Simulation summary

Q: What does GGA-PBEsol give for NaFeO2 (space group C2/m)?
A: The maximum spin magnetic moment on a single atom is 3.592 Bohr magnetons.
In experiments on NaFeO2 (β, Pna21), the ordered moment is 4.2 μB (for Fe, 290 K).

Task: estimate the WC result for orthorhombic YCrO3 (biaxial ε∥ = -1.5%, (001) plane) (remark: not the ground state).
Answer: maximum spin magnetic moment on a single atom 2.662 Bohr magnetons
Experimentally, unstrained YCrO3 (orthorhombic perovskite, Pnma) has an ordered moment of 3 μB (for Cr, neutron diffraction).

Q: What does HSE give for SrTi2HfO6 (space group R32)?
A: The maximum spin magnetic moment on a single atom is 0.631 Bohr magnetons.

Task: estimate the GGA-PBE result for Hf2Mn3Ni (space group P63/mmc, No. 194).
Answer: maximum spin magnetic moment on a single atom 0.000 Bohr magnetons

Task: estimate the GGA-PBEsol result for LaSc2RuO6 (space group R3) (+2.25% shear strain between [0001] and [1-100]).
Answer: maximum spin magnetic moment on a single atom 0.588 Bohr magnetons, energy relative to the unstrained structure 0.830 meV atom⁻¹ and shear stress τ 0.975 GPa

Task: estimate the PW91 result for La2MnAlO6 (space group P4/mmm, No. 123).
Answer: maximum spin magnetic moment on a single atom 3.139 Bohr magnetons

Q: What does GGA-PBE give for Li2NiW2O8 (space group P-1)?
A: The maximum spin magnetic moment on a single atom is 1.569 Bohr magnetons.
Experimentally, it has an ordered moment of 1.8 μB (triclinic, for Ni, 1.5 K, neutron powder diffraction).

Task: estimate the PBE+U result for Ni3ZnTa2O9 (space group P3c1).
Answer: maximum spin magnetic moment on a single atom 1.790 Bohr magnetons